DFT results

crystal & space group & system & method & remark & cell volume per atom [Å³/atom] & measured \\
\hline
LaPdInO4 & I4mm & at 4 GPa & MACE-MPA-0 (machine-learned potential) & - & 13.3 & - \\
Ba2ZrTiO6 & P4/mmm, No. 123 & started as P4/mmm & GGA-PBE & - & 14.1 & - \\
WSnTe4 & P3m1, No. 156 & - & optB88-vdW & - & 31.2 & - \\
VCrSe2 & C2/m, No. 12 & +2% biaxial strain in the (001) plane & GGA-PBE & - & 18.4 & - \\
ZrMoS4 & P-6m2, No. 187 & - & rev-vdW-DF2 & - & 19.9 & - \\
HgZn7Te8 & Pm & +1.5% biaxial strain in the (010) plane & Stillinger-Weber (force field) & - & 29.4 & - \\
SrTi3O6 & P4/mmm, No. 123 & - & GGA-PBEsol & - & 11.4 & - \\
YInN2 & C2/m, No. 12 & +1% uniaxial strain along [100] & GGA-PBEsol & - & 13.6 & - \\
TaCo & Pm-3m, No. 221 & - & GGA-PBE & not the ground state & 14.6 & - \\
purple gold (AuAl2) & - & - & revPBE+D3(BJ) & - & 17.5 & volume = 18.00 Å³/atom (diffraction) \\
InGa4Al3Sb8 & R3m, No. 160 & -1.2% biaxial strain in the (10-10) plane & PET-MAD-S 1.6 (machine-learned potential) & - & 29.4 & - \\
wurtzite AlN & P63mc & at 10 GPa & MEAM (force field) & - & 10.0 & AlN (P63mc) at ambient pressure: volume = 10.43 Å³/atom (diffraction) \\
Cr3ReSi4 & R3 & - & GGA-PBE & doubtful & 12.6 & - \\
KSc2CuO4 & C2/m, No. 12 & at 8 GPa & GGA-PBEsol & - & 12.2 & - \\
InLiSe & P4/mmm, No. 123 & - & AM05 & - & 24.9 & - \\
TaMoN2 & P-3m1, No. 164 & - & GGA-PBEsol & - & 10.2 & - \\